DFT results

Crystal	Space group	Case	Theory	Remark	Result	experiment
LaLuN2(110) surface	No. 123	12.4 Å film	LDA	doubtful: the k-points may have missed a band edge, or a crossing of bands	calculated bandgap 0.16 eV	-
GaAlNAs(11-20) surface	No. 156	3.5 Å film	GGA-PBEsol	-	EA 3.21 eV	-
TiCrTe4	C2/m	sheet, 2 layers	LDA	-	electron work function 5.21 eV	-
BaCaTiNbO6	No. 99	-	r²SCAN	doubtful: it includes the strain energy of another functional's geometry	formation energy -3.20 eV/atom	-
ordered Cd0.5Zn0.5Te(11-20) surface	No. 160	9.0 Å film	HSE06+D3(BJ)	-	EA 3.51 eV	-
Li3AuH4O4	No. 8	sheet, 2 layers	LDA	-	calculated bandgap 0.18 eV	-
TiTa7Al2C6	No. 156	-	r²SCAN	-	formation energy -0.73 eV/atom	-
molybdenum(111) surface	-	7.3 Å film	r²SCAN	-	calculated bandgap 0.00 eV	bulk Mo (Im-3m): band gap 0 eV (a metal, no gap)
lautite (CuAsS)	Pnma	neutral Cu interstitial, 24-atom cell	r2SCAN+D3(BJ)	-	DOS within ~0.4 eV of E_F 0.146 states/eV per atom	-
MnTiO3	R3c	-	GGA-PBE	not the ground state	V/N 10.9 Å^3/atom	MnTiO3 (R-3): volume 10.89 Å³/atom (diffraction)
InGaAlP3	No. 8	-	GGA-PBE	-	length of lattice vector a 13.24 Å; cell parameter along the b axis 3.989 Å; lattice parameter c 5.655 Å; density 3.744 g/cm³; average nearest-neighbour interatomic distance 2.408 Å; β (conventional cell) 115.3 °	-
YRh5	No. 191	-	GGA-PBE	-	DOS within ~0.4 eV of E_F 1.329 states/eV per atom	-